DFT results

We ran r²SCAN+rVV10 on BeGa2Te2 (space group R-3m, rhombohedral) and found that its theoretical bandgap is 0.0 eV. Measurements on LaBiOSeS (P4/nmm) find a band gap of 0.5 eV (polycrystal, diffuse reflectance). When LaBiOSeS (space group P4/nmm, tetragonal) is calculated with HSE06 with spin-orbit coupling, the theoretical bandgap is 0.7 eV. Measurements on LaF3 (P-3c1) find a band gap of 10.0 eV (approximate value). We ran DD-RSH-CAM with spin-orbit coupling on LaF3 (lanthanum fluoride) (space group P63/m, hexagonal) and found that its theoretical bandgap is 13.5 eV. We ran HSE06 on AsTeCl (space group P63mc, hexagonal) and found that its theoretical bandgap is 1.8 eV. As measured, NaNbO3 (Pbcm) has a band gap of 3.26 eV. When NaNbO3 (sodium niobate) (space group I4/m, tetragonal) is calculated with DD-r²SCANH with spin-orbit coupling, the theoretical bandgap is 7.0 eV. When MoSbS4 (space group P-1, triclinic) is calculated with r²SCAN+rVV10, the theoretical bandgap is 0.9 eV. We ran r²SCAN+U on Fe21Ga7O40 (space group C2, monoclinic) and found that its theoretical bandgap is 0.7 eV. We ran GW (G0W0 from HSE06) on Fr8Te3 (space group Pm-3m, cubic) (start: HSE06) and found that its theoretical bandgap is 0.3 eV. Experiment gives AlF3 (R-3c) a band gap of 11.0 eV (approximate value). We ran HSE06 on α-aluminum fluoride and found that its theoretical bandgap is 10.5 eV. When Bi2Ge2S5 (space group P-1, triclinic) is calculated with r²SCAN+rVV10, the theoretical bandgap is 0.6 eV. When BiRu2O5 (space group P2/m, monoclinic) is calculated with r²SCAN+rVV10, the theoretical bandgap is 0.0 eV. When CaYF5 (space group P21/c) is calculated with r²SCAN+U, the theoretical bandgap is 8.5 eV. Experimentally, CuTi2S4 (spinel, Fd-3m) has a band gap of 0 eV (metallic, no gap). We ran r2SCAN on CuTi2S4 (space group Pm, monoclinic) and found that its theoretical bandgap is 0.0 eV. When YTi3N5 (space group Pbcm, orthorhombic) is calculated with r2SCAN, the theoretical bandgap is 0.0 eV. When Sb2S (space group R-3m, rhombohedral) is calculated with HSE06 with spin-orbit coupling, the theoretical bandgap is 0.0 eV. We ran r2SCAN on NiAuS2 (space group R-3m, rhombohedral) and found that its theoretical bandgap is 0.0 eV.